Calculated properties

WC gives TaCo$_{3}$ in R-3m, No. 166 an electronic density of states near the Fermi level (within about 0.4 eV) of 1.056 states/eV per atom.

r²SCAN gives MgNd in P4/mmm, No. 123 (-2% (001) biaxial strain) an electronic density of states near the Fermi level (within about 0.4 eV) of 2.457 states/eV per atom, a max. atomic spin moment m$_{s}$ of 3.247 μB, an elastic strain energy of 94.35 meV per atom and an average in-plane normal stress (+ tensile, − compressive) of -1.075 GPa. In the lab, MgNd (Pm-3m) shows an ordered moment of 2.56 μB (for Nd, give or take 0.1, at 1.6 K, by neutron diffraction, on a powder).

PBE predicts that sigma-phase Ta$_{2}$Al has an electronic density of states near the Fermi level (within about 0.4 eV) of 0.636 states/eV per atom.

PBE predicts that Fe in I4/mmm (+3.38% shear strain between [110] and [001]) has an electronic density of states near the Fermi level (within about 0.4 eV) of 1.274 states/eV per atom, a max. atomic spin moment m$_{s}$ of 1.571 μB, an elastic strain energy of 6.451 meV per atom and a shear stress σ$_{s}$ of 5.587 GPa. When unstrained Fe (γ, Fm-3m) is measured, the ordered moment is 0.7 μB (for Fe, neutron diffraction).